Calculated properties

| Formula | Symmetry | Functional | Result | experimental value |
|---|---|---|---|---|
| orthorhombic KCuZrS3 | Cmcm, No. 63 | DFT-HSE06 | calculated smallest direct gap 1.51 eV | optical gap 1.4 eV (at an unstated temperature, by diffuse reflectance, on a powder) |
| tetragonal ordered Sn0.25Ge0.25Si0.5S2 | P-4, No. 81 | DFT-HSE06 | calculated smallest direct gap 3.48 eV | - |
| monoclinic ordered ZrI1.25Br0.75 | Pm, No. 6 | HSEsol | calculated smallest direct gap 0.77 eV; D_calc 5.69 g/cm³; ΔE vs. competing phases 32 meV/atom | - |
| monoclinic K3As7 | P2_1/m, No. 11 | DFT-HSE06 | calculated smallest direct gap 1.88 eV | - |